Simulation summary

1. BaZrAl4Ge4 [No. 10]: SevenNet-l3i5 (machine-learned potential) (remark: doubtful: it relaxed to a cell whose proportions differ from the given one's by over 8%) formation energy -0.27 eV/atom
2. fcc Ag(0 0 1), 8.3 Å thick film: PBEsol calculated band gap 0.00 eV [experimental value: bulk Ag (Fm-3m): band gap 0 eV (a metal, no gap)]
3. Co2AlBi(0 0 1) [No. 4], 10.0 Å thick film: PBEsol density of states within about 0.2 eV of the Fermi level 1.745 states/eV per atom
4. Cd2Zn3S3Se2 [No. 160]: Stillinger-Weber (force field) volume 23.0 Å³/atom
5. YSc2F9 [No. 164]: r²SCAN+D3(BJ)-ATM (remark: doubtful) electron effective mass 2.20 m_e
6. ZnSiN2 [P3m1], neutral Si vacancy, 36-atom cell, from the pure elements: PET-OMat-S (machine-learned potential) formation energy 4.20 eV
7. Cd2Zn2SeTe3 [Pmm2], neutral Te-on-Se antisite, 32-atom cell: PBE0@PBE calculated widest gap near the Fermi level 2.073 eV, calculated gap between filled and empty levels 2.073 eV
8. Ta2TiC3(10-10) [No. 164], 10.8 Å thick film: WC work function 4.11 eV
9. Cd3Be3S5Se [No. 156], neutral S vacancy (site 3 of 5), supercell of 36 atoms: HSE06 (remark: doubtful) calculated widest gap near the Fermi level 1.099 eV
10. NaLiTaNbO6 [No. 146]: SCAN electron effective mass 1.28 m_e
11. C15 ZrZn2 [No. 227], neutral Zn vacancy, 24-atom simulation cell, Zn-rich chemical potentials: AM05 (remark: doubtful: it includes the strain energy of another functional's geometry) formation energy 1.95 eV
12. SiC [Ama2], (100) surface, 4.3 Å film: PBEsol density of states within about 0.2 eV of the Fermi level 0.246 states/eV per atom
13. Al, (110) slab, with a thickness of about 10 Å: LDA density of states within about 0.2 eV of the Fermi level 0.499 states/eV per atom
14. LiFeP [No. 129], Sb substitutional on P, on 1 of 8 sublattice sites: LDA (remark: doubtful) density of states within about 0.4 eV of the Fermi level 0.510 states/eV per atom
15. zincblende BP(1 1 0), 9.6 Å thick film: r²SCAN+D4 calculated smallest direct gap 1.785 eV [experimental value: BP (F-43m): smallest direct gap 4.25 eV (film, photo- and electroreflectance)]
16. InGaSc3AlN6 [No. 8]: PBEsol (remark: doubtful: the cell and its end members may not have kept one structure) energy of mixing from InGaAl4N6 and InGaSc4N6 in the Cm structure 63.26 meV/atom
17. HfMo2Si6(0 0 1) [No. 21], 6.5 Å thick film: r2SCAN work function 4.14 eV
18. Cu5AuSn2 [No. 38], neutral Au vacancy, supercell of 32 atoms: r2SCAN mean outward shift of the defect site's first shell of neighbours -0.090 Å, largest shift of a host atom 0.237 Å
19. Tl3AsSeS2 [Cm]: PBEsol (remark: doubtful: it includes the strain energy of another functional's geometry) energy of mixing from Tl3AsS3 and Tl3AsSe3 in the R3m structure 1.744 meV/atom
20. orthorhombic tridymite (SiO2) [No. 20], (1 1 0) surface, 13.2 Å thick film: HSE06 calculated smallest direct gap 3.175 eV [experimental value: bulk SiO2 (P42/mnm): optical gap 8.75 eV (single crystal, 290 K, optical absorption threshold)]
21. RbBa2PCl2(11-20) [No. 187], 8.9 Å thick film: PBEsol surface energy 0.42 J/m2
22. BaAu5 [No. 191], Sr substitutional on Ba, on 1 of 6 sublattice sites: r2SCAN mean distance from the doped site to its 18 nearest neighbours 3.556 Å, change in volume per atom -0.709 %
23. Al4As3PO16 [No. 82]: MACE-MPA-0+D3(BJ) (machine-learned potential) elastic constant C44 17.18 GPa, highest zone-centre vibration of the computed cell 1093 cm⁻¹, energy of mixing from AlAsO4 and AlPO4 in the I-4 structure 0.429 meV/atom, Poisson's ratio (Hill average) 0.145, longitudinal speed of sound in a polycrystal 4.114 km/s, transverse speed of sound in a polycrystal 2.651 km/s
24. InGaAl2N4 [No. 160]: PBE lattice constant a 3.246 Å, lattice constant c 32.12 Å